Simulation summary

## ordered Cd$_{0.5}$Hg$_{0.5}$Te (R3m)
PBEsol results
cell volume per atom: 34 Å3/atom

## intermetallic Zr$_{2}$CuSn (P4/mmm)
PBEsol results
cell volume per atom: 19 Å3/atom

## AlInAu$_{2}$S$_{2}$Se$_{2}$ (C2)
PBEsol results
cell volume per atom: 24 Å3/atom

## CaRbSbCl$_{6}$ (P312)
r2SCAN results
cell volume per atom: 34 Å3/atom

## LaZnAl (Imma)
LDA results
cell volume per atom: 20 Å3/atom

## Cu$_{2}$ZnCl$_{4}$ (copper zinc chloride) (P$\bar{4}$2m)
MS-B86bl results
cell volume per atom: 23 Å3/atom

## Ga$_{3}$InP$_{2}$As$_{2}$ (P3m1), under an applied pressure of 4 GPa
vdW-DF2 results
cell volume per atom: 24 Å3/atom

## ZrS$_{2}$Br$_{2}$ (C2/m)
r2SCAN+D3(BJ)-ATM results
cell volume per atom: 27 Å3/atom

## intermetallic IrPd$_{2}$Al$_{4}$ (Cmmm)
PBEsol results
cell volume per atom: 15 Å3/atom

## CdPbF6 (R-3)
PBEsol results
cell volume per atom: 16 Å3/atom

## ordered Zn$_{0.75}$Cd$_{0.25}$O (P$\bar{4}$3m)
PET-MAD-S 1.6 (machine-learned potential) results
cell volume per atom: 13 Å3/atom

## intermetallic Ca$_{4}$Cu$_{3}$AuGa$_{2}$ (Cm), under biaxial strain of +2% in the (001) plane
BEEF-vdW results
cell volume per atom: 23 Å3/atom

## Ga$_{2}$AgAsS$_{2}$ (I$\bar{4}$m2)
HSE06 results
cell volume per atom: 22 Å3/atom

## intermetallic AgIn$_{2}$NiBi$_{2}$ (F222)
r2SCAN results
cell volume per atom: 23 Å3/atom

## ordered Ga$_{0.5}$Al$_{0.5}$P (P2/m)
PBEsol+D4 results
cell volume per atom: 20 Å3/atom

## LuSi$_{2}$TaO$_{8}$ (I$\bar{4}$m2)
PET-OMAD-S (machine-learned potential) results
cell volume per atom: 11 Å3/atom

## ZnBe$_{3}$SeTe$_{3}$ (Pm), under biaxial strain of +2% in the (100) plane
PET-OMAD-S (machine-learned potential) results
cell volume per atom: 23 Å3/atom

## intermetallic ZrAuGa (P6$_{3}$mc)
PET-OMat-S (machine-learned potential) results
cell volume per atom: 19 Å3/atom

## K2NiF4-type CrSr$_{2}$O$_{4}$
r2SCAN results
cell volume per atom: 13 Å3/atom
experiment: CrSr2O4 (Pna21): volume 14.80 Å³/atom (diffraction)

## intermetallic Nb$_{2}$VRh (P4/mmm)
LDA results
cell volume per atom: 15 Å3/atom

## ZnCdSi$_{2}$SbP$_{3}$ (P1), under an applied pressure of 6 GPa
PBEsol results
cell volume per atom: 20 Å3/atom

## Si$_{7}$C (P$\bar{4}$m2)
CHGNet 0.3.0 (machine-learned potential) results
remark: doubtful: it relaxed to a cell whose proportions differ from the given one's by over 8%
cell volume per atom: 17 Å3/atom

## MgTl$_{2}$Te$_{4}$ (magnesium thallium telluride) (R$\bar{3}$m)
BEEF-vdW results
cell volume per atom: 38 Å3/atom

## Cs$_{3}$OI (Pm$\bar{3}$m)
PET-MAD-S 1.6 (machine-learned potential) results
cell volume per atom: 40 Å3/atom

## intermetallic YZr$_{2}$Rh$_{3}$ (P4/mmm)
LDA results
cell volume per atom: 18 Å3/atom

## ZrAgGa (Amm2)
PBEsol results
remark: doubtful: it relaxed to a cell whose proportions differ from the given one's by over 8%
cell volume per atom: 18 Å3/atom

## Sb$_{3}$AsS$_{2}$Se$_{4}$ (Cm)
r2SCAN+rVV10+SOC results
cell volume per atom: 26 Å3/atom

## intermetallic Ti$_{4}$Mo (R$\bar{3}$m)
r2SCAN results
cell volume per atom: 17 Å3/atom

## RbKAuAs (rubidium potassium gold arsenide) (P2$_{1}$/m)
optB88-vdW results
cell volume per atom: 31 Å3/atom

## MoNb$_{4}$N$_{5}$ (molybdenum niobium nitride) (P$\bar{6}$m2)
r2SCAN results
cell volume per atom: 11 Å3/atom

## Sr$_{3}$SSe$_{2}$ (P$\bar{3}$m1), under an applied pressure of 2 GPa
BEEF-vdW results
cell volume per atom: 29 Å3/atom

## CuLiNaPS$_{4}$ (I$\bar{4}$)
r2SCAN+D3(BJ) results
cell volume per atom: 19 Å3/atom